PBE run on WSSe (P6̄m2, no. 187), neutral S vacancy (VS) (site 2 of 2), 36 atoms per supercell finished: calculated max. energy gap near E_F = 0.410 eV, calculated gap between the highest occupied and lowest unoccupied levels = 0.410 eV [expt.: WSSe (P3m1): optical gap = 1.84 eV (film, 1 layer, photoluminescence band centre)]
PBE run on K₂AgAs (Cmcm, no. 63), Sn replacing As (SnAs), 12.5% Sn substitution finished: calculated max. energy gap near E_F = 0.551 eV, calculated gap between the highest occupied and lowest unoccupied levels = 0.092 eV
PBEsol run on Sn3SeTe2 (P-3m1), (10-10) surface, 7.6 Å film finished: electron affinity (EA) = 4.45 eV
PBE+D3(BJ) run on Pt₂Se₃Te (P3m1, no. 156), 2D form, 2-layer-thick film finished: calculated E_g = 0.00 eV
LDA run on Ga₂Al₃P₅ (Cm, no. 8), (010)-oriented surface, slab thickness = 7.7 Å finished: E_vac − E_VBM = 5.78 eV
PBE+D3 run on demicheleite-(I) (bismuth sulfoiodide) (Pnma, no. 62), (010)-oriented surface, slab thickness = 4.2 Å finished: electron affinity (EA) = 3.80 eV [expt.: BiSI (Pnma): electron affinity = 4.3 eV (film, nanostructure, UPS ionisation energy minus optical gap)]
PBE+D3(BJ) run on W3MoSe6Te2 (Pmm2), As substituting for Se (site 3 of 3), 1 in 12 (remark: doubtful: the moment doesn't fit the electron count, so bands are partly filled on this k-mesh) finished: total magnetization of the cell = 0.585 Bohr magnetons, largest single-site spin moment (m_max) = 0.099 Bohr magnetons
PBEsol run on SnGe₄Si (Imm2, no. 44), (010)-oriented surface, H-passivated thin film, t = 8.2 Å finished: E_vac − E_VBM = 4.35 eV